First-principles data

crystal & space group & case & functional & remark & result & experimental value \\
\hline
MgGa₂Te₂Se₂ & C2, #5 & - & DD-r2SCANH with spin-orbit coupling & - & computed band gap 2.6 eV & - \\
neodymium triformate & R3m, #160 & - & r2SCAN+rVV10 & - & volume 10 Å³ per atom & volume 10.12 Å³/atom (296 K, diffraction) \\
Sm2Ir3Ga9 & Cmcm & - & r2SCAN meta-GGA & 4f moments left out & net magnetic moment 0.0 μB per atom & - \\
LaTiSbO₆ & P312, #149 & - & PBEsol, harmonic & - & lowest optical phonon at Γ (negative if imaginary) by PBEsol 103 cm⁻¹; highest phonon at Γ without the LO shift by PBEsol 657 cm⁻¹; lowest phonon among the waves that double the cell (negative if imaginary) by PBEsol 9 cm⁻¹; most imaginary phonon (negative, or 0 if there is none) by PBEsol 0 cm⁻¹; top of the phonon spectrum by PBEsol 689 cm⁻¹; mean phonon frequency by PBEsol 351 cm⁻¹ & - \\
Pb₃GeO₅ & P2₁, #4 & - & HSE06 hybrid DFT & - & computed least direct gap 3.41 eV & - \\
CdBe₁₅Se₈S₈ & Fmm2, #42 & - & r2SCANh & - & net magnetic moment 0.0 μB per atom & - \\
lanthanum gallium telluride La₂GaTe & Cmcm, #63 & - & r2SCAN+rVV10 & - & bulk modulus 57 GPa & - \\
lead bismuth telluride PbBi₄Te₇ & P3̄m1, #164 & (0001) facet & r2SCAN+rVV10 & - & surface energy 0.2 J/m² & - \\
La3N2Cl3 & Cmcm & - & r2SCAN+rVV10 & - & net magnetic moment 0.0 μB per atom & - \\
Nd3BiO6 & R-3 & (11-20) surface & r2SCAN meta-GGA & - & surface energy 0.9 J/m² & - \\
Ca6Si2O & P21/c & interstitial Cu & r2SCAN, against HSE06's band edges & - & defect's donor level, below the conduction-band bottom 0.14 eV; defect's acceptor level, above the valence-band top 0.75 eV; defect's deepest level, from the nearer band edge 0.14 eV & - \\
yttrium vanadate & I4₁/amd, #141 & - & r2SCAN meta-GGA & - & density 4.24 g/cm³; cohesive energy 6.65 eV/atom & density 4.23 g/cm³ (zircon, single crystal) \\
calcium cadmium antimonide CaCd₂Sb₂ & P3̄m1, #164 & - & derived from HSE06, and from the study of doping limits (r2SCAN+rVV10, against HSE06's band edges) & - & span between the two doping limits 1.39 eV & - \\
lanthanum lutetium gallium oxide La₁₁LuGa₂₀O₄₈ & F222, #22 & - & HSE06 hybrid DFT & - & formation energy -2.6 eV per atom & - \\
cadmium beryllium telluride Cd₄BeTe₅ & I4̄, #82 & - & derived from HSE06, and from the study of doping limits (r2SCAN+rVV10, against HSE06's band edges) & - & span between the two doping limits 2.15 eV & - \\
strontium calcium phosphide SrCa₂P₂ & Pnma, #62 & - & HSE06 hybrid DFT & - & computed band gap 1.7 eV & - \\